DFT results

At the MACE-MPA-0 (machine-learned potential) level, a neutral gold vacancy (VAu) in ZrAuCu4 in F-43m (24-atom cell, from the pure elements) shows a formation energy of 2.44 eV. At the optPBE-vdW level, a (100)-oriented Nb5W2 surface in I4/mmm (6.4 Å film) (remark: doubtful: it includes the strain energy of another functional's geometry) shows a surface energy per unit area of 3.02 J/m2. According to DFT (r2SCAN), a (010)-oriented Hf2ZrCoCu2Al3 surface in Amm2 (5.6 Å film) has a work function φ of 3.43 eV. At the DFT (r2SCAN) level, WCo5 in P-62m shows a D(E) averaged from about 0.4 eV below to about 0.4 eV above E_F of 0.966 states/eV per atom, a spin polarization ratio near the Fermi energy of -36.80 % and a largest local magnetic moment (spin contribution) of 1.558 μB. According to hybrid DFT (HSE06), Cr substituting for V in VWTaC3 in P3m1 (1 in 4) (remark: doubtful: the cells may be in different spin or electronic states, so their differences needn't come from the stated change) has an energy of substitution of 0.74 eV. At the DFT-PBEsol level, a (001)-oriented MnSbTe surface in P21/c (5.9 Å film) shows a surface energy per unit area of 0.46 J/m2. At the r2SCAN+SOC level, a tin-on-gallium substitution (SnGa) in CaAg2Ga2 in I4/mmm (1 in 18) shows a D(E) averaged from about 0.4 eV below to about 0.4 eV above E_F of 0.460 states/eV per atom. At the SCAN+rVV10 level, PdBiAs in P213 shows a D(E) averaged from about 0.4 eV below to about 0.4 eV above E_F of 0.380 states/eV per atom. At the rMS-RPBEl level, a (11-20)-oriented VGaO2 surface in R-3m (8.3 Å film) shows a work function φ of 3.65 eV. According to DFT (r2SCAN), Hf2PdSi2 in C2/m has a min. internuclear distance of 2.333 Å. According to DFT (r2SCAN), a (110)-oriented Ti8Ir2Ga surface in C2/m (12.3 Å film) has a calculated energy band gap of 0.00 eV. At the BEEF-vdW level, a rhodium-on-yttrium substitution (RhY) in hexagonal yttrium(III) oxide in P-3m1 (1 in 12) shows an energy of substitution of 8.30 eV. At the DFT (r2SCAN) level, Lu5ScZn5Si in Cmm2 shows a density of 8.739 g/cc, a ⟨d_NN⟩ of 2.922 Å, a lattice constant a of 4.846 Å, a length of lattice vector b of 14.61 Å, a length of lattice vector c of 6.843 Å and an average bond length from Sc to its 8 closest atoms of 2.971 Å. At the GW (G0W0 from PBE) level, a neutral gallium antisite on the copper site (GaCu) (site 2 of 2) in Cu2GaAlO4 in Pmma (32-atom cell) shows a calculated max. energy gap near E_F of 0.887 eV and a calculated gap between the highest occupied and lowest unoccupied levels of 0.887 eV. In experiments on undoped CuAl0.5Ga0.5O2 (alloy, R-3m), the band gap is 2.84 eV (optical absorption). According to HISS, Au8Ag2InGa in C2/m has a D(E) averaged from about 0.4 eV below to about 0.4 eV above E_F of 0.231 states/eV per atom. At the hybrid DFT (HSE06) level, MgZn3W4O16 in C2 shows a mean atomic volume of 11.1 A^3/atom. At the DFT (r2SCAN) level, Co substituting for Ru (site 4 of 9) in Ru9Ir5 in P3m1 (3.7% Co) (remark: doubtful) shows a cell spin magnetic moment of 1.475 μB. At the hybrid DFT (HSE06) level, a cobalt-on-iron substitution (CoFe) in RuFeSi in Cmcm (12.5% Co) (remark: doubtful: the cell isn't fully relaxed) shows a D(E) averaged from about 0.4 eV below to about 0.4 eV above E_F of 0.231 states/eV per atom, a spin polarization ratio near the Fermi energy of 5.91 %, a cell spin magnetic moment of 24.61 μB and a largest local magnetic moment (spin contribution) of 3.149 μB. According to CHGNet 0.3.0 (machine-learned potential), Y9Sn3PTe5 in C2 (close pair) has a defect–defect interaction energy (negative if attractive) of 0.009 eV. At the HISS level, the (110) surface of Fe3CoNi in P4mm (3.5 Å film) shows a calculated energy band gap of 0.00 eV. According to DFT (r2SCAN), a (10-10)-oriented MgLaCu surface in P-62m (19.8 Å film) has a ⟨d_NN⟩ of 2.884 Å, a vertical distance between the film's topmost and bottommost nuclei of 18.91 Å and a min. internuclear distance of 2.686 Å. According to hybrid DFT (HSE06), a neutral scandium antisite on the gallium site (ScGa) in ScTi2Ga4 in I4/mmm (28-atom cell, from the pure elements) (remark: doubtful: it includes the strain energy of another functional's geometry) has a formation energy of 1.61 eV. At the DFT (r2SCAN) level, cobalt monosilicide in Pnma shows a calculated energy band gap of 0.00 eV. At the DFT (r2SCAN) level, an iridium-on-silicon substitution (IrSi) in tantalum disilicide in P3112 (1 in 18) shows a D(E) averaged from about 0.4 eV below to about 0.4 eV above E_F of 0.338 states/eV per atom.